First-principles data

Formula & Symmetry & Case & Method & Remark & Result & expt. \\
\hline
As2BGa & R3m & uniaxial [0001] strain of +3% & PBEsol & - & lowest optical phonon at the zone centre (negative if imaginary) 83.03 cm⁻¹ & - \\
BeCdSSe & P3m1 & - & PBE & - & formation energy -0.58 eV/atom & - \\
AgCu2Pt & I-4m2 & - & MACE-MPA-0 (machine-learned potential) & - & bulk modulus 137 GPa & - \\
TaMo5Pt2 & P-4m2 & - & PBEsol & - & lowest optical phonon at the zone centre (negative if imaginary) 62.33 cm⁻¹ & - \\
rock-salt CZr & Fm-3m & 4 GPa & PBEsol & - & resistivity at 300 K 14.8 μΩ cm & CZr (cubic (A1), Fm-3m) at ambient pressure: resistivity 42 μΩ cm \\
BN & P-6m2 & at 1.5 GPa & PBE0 & - & calculated smallest direct gap 6.527 eV & BN (hexagonal (h-BN), P63/mmc): smallest direct gap 6.45 eV (film, doped, 300 K, photocurrent excitation spectroscopy) \\
fluorite-type H2Lu & Fm-3m & - & WC & - & density of states within about 0.2 eV of the Fermi level 0.193 states/eV per atom; mean Fermi velocity 7.164 10⁵ m/s & - \\
Al2PSb & P-4m2 & uniaxial [110] strain of +2.4% & PBEsol+D3(BJ) & - & volume 24.0 Å³/atom & - \\
hexagonal diamond Si & P63/mmc & uniaxial [11-20] strain of +0.5% & PBE & - & energy relative to the unstrained cell 0.257 meV/atom; uniaxial stress, positive in tension 0.814 GPa & - \\
WC-type TeZr & - & - & PBE & - & volume 24.1 Å³/atom & volume 23.68 Å³/atom (diffraction) \\
B20 CoSi & P213 & - & PBEsol & - & volume 10.5 Å³/atom & - \\
matlockite-type BaFCl & P4/nmm & at 6 GPa & HSE06@PBE & - & calculated band gap 6.61 eV & - \\
Sn2Cu & P-3m1 & - & SevenNet-l3i5 (machine-learned potential) & doubtful: it relaxed to a cell whose proportions differ from the given one's by over 8% & formation energy 0.13 eV/atom & - \\
C3GeSi4 & P-43m & - & PBE & - & volume 12.8 Å³/atom & - \\
BNi & Cmcm & (100) plane strained biaxially by -1.2% & PBEsol & - & resistivity at 300 K 9.5 μΩ cm & unstrained BNi (Cmcm): resistivity 50 μΩ cm (298 K) \\
SrPd2P2 & I4/mmm & - & PBEsol & - & formation energy -0.89 eV/atom & - \\
CaCu2Si2 & I4/mmm & - & PBEsol & - & density of states within about 0.2 eV of the Fermi level 0.301 states/eV per atom; shear modulus (Hill average) 59.11 GPa; Young's modulus (Hill average) 148.7 GPa; elastic constant C11 188.4 GPa; elastic constant C12 30.67 GPa; elastic constant C13 75.11 GPa & - \\
AuLi2Sn & F-43m & - & LDA & - & volume 16.1 Å³/atom & volume 16.68 Å³/atom (diffraction) \\
L12 InPt3 & Pm-3m & - & WC & - & density of states within about 0.2 eV of the Fermi level 0.756 states/eV per atom; mean Fermi velocity 3.917 10⁵ m/s; shear modulus (Hill average) 70.80 GPa; Young's modulus (Hill average) 191.7 GPa; elastic constant C11 283.5 GPa; elastic constant C12 185.3 GPa & - \\
Al3P2N & Cmc21 & - & r²SCAN & - & hole mass (harmonic mean over directions) 0.618 m_e & - \\
Li3Cu & Pm-3m & - & PBE & without LO-TO splitting & highest zone-center phonon 415 cm-1 & - \\
AlCNbTi & P-6m2 & - & r²SCAN & - & density of states within about 0.2 eV of the Fermi level 0.335 states/eV per atom; shear modulus (Hill average) 123.3 GPa; Young's modulus (Hill average) 297.7 GPa; elastic constant C11 336.2 GPa; elastic constant C12 91.25 GPa; elastic constant C13 94.43 GPa & - \\
Al3CoNiRh & P4mm & - & PBEsol & without LO-TO splitting & highest zone-center phonon 397 cm-1 & - \\
ε-FeSi & P213 & 3 GPa & PBEsol & - & lattice constant a 4.388 Å; density 6.597 g/cm³; mean distance to the nearest neighbour 2.253 Å; shortest distance from Fe to its first shell of neighbours 2.253 Å; longest distance from Fe to its first shell of neighbours 2.692 Å; change in volume -1.202 % & FeSi (FeSi type, P213) at ambient pressure: a = 4.487 Å; FeSi (P213) at ambient pressure: density 6.16 g/cm³ (X-ray) \\